DFT results

Formula, Space group, Case, Method, Remark, Result, measured
TiO, P42/mmc, at 10 GPa, WC, -, average Fermi velocity 2.148 10⁵ m/s, -
Hf2Zr2S3Se5, P3m1, +3% equibiaxial strain in (0001), LDA, -, volume 23.8 Å³ per atom, -
Cd4GeSiO8, P3m1, -, PBEsol, -, C13 88.75 GPa; C33 242.5 GPa; C44 41.00 GPa; Poisson's ratio (Hill) 0.382; longitudinal wave velocity of the polycrystalline aggregate 4.938 km s⁻¹; aggregate shear-wave velocity VS 2.157 km s⁻¹, -
YInB2N4, Cm, -, PBE, without LO-TO splitting, highest-frequency Γ mode without LO–TO splitting 1243 cm-1, -
InB2As3, P-3m1, -, LDA, -, ΔHf 0.26 eV atom⁻¹, -
indium gallium phosphide (In2Ga3P5), R3m, -, r2SCAN, -, hole eff. mass (directional harmonic avg.) 0.259 m0, -
lithium zinc phosphide, F-43m, lattice fixed to that of LiZnAs, HSE06, -, computed min. direct gap 2.268 eV, -
lanthanum ruthenium cadmium boride (LaRu2Cd2B), P4/mmm, -, optB88-vdW, -, volume 18.9 Å³ per atom, -
Ti-Nb-Ru compound TiNb3Ru4, Cmmm, +2% strain applied along the [100] axis, PBE, -, DOS within ~0.2 eV of EF 1.031 states/eV per atom; strain energy Es 3.836 meV atom⁻¹; uniaxial stress σ (positive in tension) 4.249 GPa, -
rutile tin(IV) oxide, -, +3% strain applied along the [001] axis, r2SCAN, -, volume 12.3 Å³ per atom, unstrained SnO2 (P42/mnm): volume 11.92 Å³/atom (diffraction)
scandium zinc germanide (ScZn2Ge2), I4/mmm, -, PBEsol, -, DOS within ~0.2 eV of EF 0.327 states/eV per atom, -
Ta2Nb3CN4, P3m1, -, MACE-MPA-0 (machine-learned potential), -, C44 94.90 GPa; Poisson's ratio (Hill) 0.326; longitudinal wave velocity of the polycrystalline aggregate 7.216 km s⁻¹; aggregate shear-wave velocity VS 3.670 km s⁻¹; ΘD (elastic) 549.5 K, -
zinc gallium sulfide, R-3m, -, r2SCAN+D3(BJ), -, E − E(I-4) 84.88 meV atom⁻¹, -
boron monoarsenide, -, two-dimensional crystal, HSE06@PBE, -, electron affinity χ 3.93 eV, -
hafnium tantalum carbide (Hf2Ta3C5), R-3m, -, PBEsol, -, volume 11.4 Å³ per atom, -
orthorhombic ruthenium diboride, -, +2% strain applied along the [001] axis, optB88-vdW, -, DOS within ~0.2 eV of EF 0.229 states/eV per atom; strain energy Es 6.628 meV atom⁻¹; uniaxial stress σ (positive in tension) 11.27 GPa, -
GeSi2O6, C222, +0.5% uniaxial strain along [100], MACE-MPA-0 (machine-learned potential), -, strain energy Es 0.146 meV atom⁻¹; uniaxial stress σ (positive in tension) 0.633 GPa, -
alpha-copper indium selenide, -, "+4.5% [110] uniaxial strain, lateral dimensions fixed", LDA, -, computed band-gap energy 0.00 eV, "unstrained CuInSe2 (chalcopyrite, I-42d): band gap 1.0 eV (298 K)"
magnesium zinc oxide (MgZnO2), Pmn2_1, "-3% [010] uniaxial strain, lateral dimensions fixed", PBE, -, strain energy Es 6.815 meV atom⁻¹; uniaxial stress σ (positive in tension) -5.647 GPa, -
AlCu, R-3m, -2% biaxial strain in the (0001) plane, optB88-vdW, -, volume 13.6 Å³ per atom, unstrained AlCu (C2/m): volume 14.03 Å³/atom (diffraction)
titanium niobium carbide (Ti4Nb4C5), Cm, -, r2SCAN, -, DOS within ~0.4 eV of EF 0.433 states/eV per atom, -
bismuth monotelluride, R-3m, -, PBEsol, -, volume 31.9 Å³ per atom, BiTe (P-3m1): volume 33.89 Å³/atom (diffraction)
silver copper germanide (AgCu2Ge), Pm, -1.5% strain applied along the [010] axis, r2SCAN, -, volume 14.2 Å³ per atom, -
Ge2VSbTe5, P3m1, -, LDA, doubtful: it includes the strain energy of another functional's geometry, ΔHf -0.05 eV atom⁻¹, -
SnGeTe2, R-3m, "+2% biaxial strain in the (11-20) plane, other dimensions held", r2SCAN, doubtful: the gap is so narrow that the bands may be crossed or inverted, computed min. direct gap 0.171 eV, -
Ru-Pt-Cu-Al compound Ru4PtCu4Al3, Cm, +1% equibiaxial strain in (001), PBE, -, DOS within ~0.4 eV of EF 0.824 states/eV per atom; spin polarization around the Fermi energy -2.65 %; maximum local spin moment 0.267 μ_B; strain energy Es 1.955 meV atom⁻¹; avg. in-plane stress (+ = tension) 2.192 GPa, -
rubidium palladium nickel sulfide (Rb4Pd3Ni3S8), C2, -, PBEsol, doubtful: it includes the strain energy of another functional's geometry, ΔHf -0.86 eV atom⁻¹, -
indium aluminum nitride (In3AlN4), Pm, -, r2SCAN, -, computed min. direct gap 0.742 eV, -
tungsten(IV) sulfide, -, "two-dimensional crystal, +1% uniaxial strain along the shortest lattice vector", GFN1-xTB (tight binding), without LO-TO splitting, highest-frequency Γ mode without LO–TO splitting 447 cm-1, -
HfSiC2, P3m1, -, PBE, -, volume 13.3 Å³ per atom, -
Sn2SeTe, P4/mmm, +2.25% equibiaxial strain in (100), r2SCAN, -, computed band-gap energy 0.00 eV, -
SnGe3Si2N8, Imm2, -, PBE, -, electron effective mass 0.25 m0, -